{"formula": "CaMnCl4", "sg": "I41/a", "xc": "r2SCAN+U", "maximum magnetic moment on an individual atom [μ_B]": 4.39, "magnetization [T]": 0.00, "ferromagnetic stabilization energy relative to the lowest competing magnetic order [meV per magnetic atom]": -2}
{"formula": "MnFeC (manganese iron carbide)", "sg": "P2/m", "xc": "r²SCAN", "atomic volume [Å³ per atom]": 9.9}
{"formula": "ordered Cd₀.₅Zn₀.₅O₂H₂", "sg": "P2₁", "xc": "r2SCAN+D4", "E_f [eV/atom]": -1.22}
{"formula": "POBr₃ (phosphoryl bromide)", "sg": "Pnma", "xc": "r2SCAN+D4", "atomic volume [Å³ per atom]": 28.1, "observed": "volume = 29.13 Å³/atom (diffraction)"}
{"formula": "KH₃PO₄F", "sg": "P6₃", "xc": "r2SCAN+rVV10", "E_f [eV/atom]": -1.91}
{"formula": "Be₂CoBO₃F₃", "sg": "Cm", "xc": "r2SCAN+U+rVV10", "net magnetic moment μ [μB/atom]": 0.00}
{"formula": "RaBaSiS₄", "sg": "Pnma", "xc": "a fit to the RPA's screening (on r2SCAN's bands)", "range-separation parameter of the model dielectric function [Å⁻¹]": 1.26}
{"formula": "Ra₂LuBiO₆ (radium lutetium bismuth oxide)", "sg": "Fm-3m", "xc": "r2SCAN+rVV10", "energy required to liberate one O₂ molecule [eV per molecule]": 4.64, "relative mass loss Δm/m0 for the first O₂ release step [%]": 1.7}
{"formula": "Ca₂TiGeO₆", "sg": "C2/m", "xc": "HSE", "calculated minimum direct energy gap [eV]": 4.54, "D_calc [g/cm³]": 4.60, "energy above the lowest-energy combination of other phases [meV atom⁻¹]": 40}
{"formula": "RbAuBr₃ (rubidium gold bromide)", "sg": "C2/m", "xc": "r2SCAN+rVV10", "atomic volume [Å³ per atom]": 32.5, "observed": "volume = 33.93 Å³/atom (diffraction)"}
{"formula": "Be₂B₆N₇", "sg": "R-3m", "xc": "r²SCAN", "compression modulus [GPa]": 323}
{"formula": "Ca-Ag-Ga compound Ca₄Ag₄Ga", "sg": "I4/mmm", "xc": "GGA-PBEsol", "atomic volume [Å³ per atom]": 25.4}